[DFT-r2SCAN] Ta2Ge3 in #139: density = 11.79 g/cm³, energy above competing phases = 235 meV/atom, cohesive energy = 5.54 eV/atom, states at Fermi level = 0.37 per eV per atom
[a hybrid's calculation of manganese's light (HSE06 ΔSCF on r2SCAN+U's structure, scaled to measurement)] Mg25Al2O28 in #166: energy of Mn²⁺'s emission = 1.76 eV
[r2SCAN (on a learned potential's structures, which DFT didn't relax again where its forces were small, with any size correction from that potential's own relaxations)] α-strontium metasilicate in #15: migration barrier for interstitial H in all three directions = 0.97 eV
[r2SCAN+U+rVV10] cupric chromate(011) in #15: surface energy = 0.6 J/m²
[DFT-r2SCAN] NiRu3Sb8 in #10 (remark: the magnetic order is undecided): magnetic moment = 0.1 μB per atom
[DFT-r2SCAN] SrLaZnTaO6 in P21: density = 7.36 g/cm³, energy above competing phases = -2 meV/atom, cohesive energy = 6.33 eV/atom
[DFT-r2SCAN] KSr2Ir6Si6 in #69: bulk modulus = 96 GPa
[HSEsol] Mg8Hg23BPS31 in #8: volume = 24 Å³ per atom
[r2SCAN+U] CoScAlO4 in #10: largest atomic moment = 2.49 μB, magnetisation = 0.00 T, lead of parallel spins over the best other order = -26 meV per magnetic atom
[DFT-r2SCAN] Mg4Ta5C8 in #71: density = 8.94 g/cm³, cohesive energy = 6.58 eV/atom, states at Fermi level = 0.222 per eV per atom
[DFT-r2SCAN] CuAl2PN4 in Pmc21: bulk modulus = 216 GPa
[DFT-HSE06] Ca2PbZrO6 in P21/c: theoretical band gap = 3.8 eV
[DFT-HSE06] Cu2MgGeO4 in #12: theoretical band gap = 2.2 eV
[DFT-r2SCAN] CaSi(BO3)2 in #148: bulk modulus = 154 GPa
[DFT-r2SCAN] Mg2NiO4 in #91: formation energy = -2.1 eV per atom
[r2SCAN+rVV10] Cs6Pb5InBr18 in #2: volume = 39 Å³ per atom
[DFT-r2SCAN] RbCu3Te2(0001) in #164: surface energy = 0.2 J/m²
[DFT-PBEsol] T2-MgAl2C2 in P-3m1: theoretical band gap = 1.7 eV
[DFT-r2SCAN] Ti2CoAl3 in P63/mmc, (11-20) surface: work function = 4.2 eV
[DFT-r2SCAN] Fe2Co(0001) in #164: surface energy = 2.8 J/m²
[DFT-r2SCAN] CaLuYO4 in #62: bulk modulus = 140 GPa
[r2SCAN+U] Sr(VO)2(AsO4)2 in P212121: volume = 13 Å³ per atom
[DFT-r2SCAN] Ti3B2O in Cmmm (remark: the magnetic order is undecided): magnetic moment = 0.0 μB per atom
[DFT-r2SCAN] CoAu7Bi4Sb12(02-21) in #148, ISPIN = 1: surface energy = 0.5 J/m²
[DFT-r2SCAN] Zr5CoRhIn in #123: theoretical band gap = 0.0 eV
[r2SCAN+rVV10] CaInSn2N2 in #164: formation energy = -0.4 eV per atom
[DFT-r2SCAN] Ir5HgPb2Sn4(0001) in #164: surface energy = 0.2 J/m²
[DFT-r2SCAN] CsBe2ScAl6V2O18 in #166: formation energy = -3.1 eV per atom
[DFT-r2SCAN] CrB-type niobium monoboride(131): work function = 3.5 eV; vs experimental value: NbB (Cmcm): work function = 3.61 eV (298 K)
[DFT-r2SCAN] Cu3NbO4 in I-42m, (110) surface, another cut (remark: perhaps lowered by a distortion): surface energy = 0.5 J/m²
[DFT-r2SCAN] Ni9Pt7 in #166: theoretical band gap = 0.0 eV
[r2SCAN+rVV10] gold in #194: density = 17.51 g/cm³, energy above competing phases = 108 meV/atom, cohesive energy = 3.71 eV/atom, states at Fermi level = 0.31 per eV per atom; vs experimental value: Au (Fm-3m): cohesive energy = 3.78 eV per atom (at 0 K); Au (ccp, Fm-3m): density = 19.32 g/cm³ (293 K)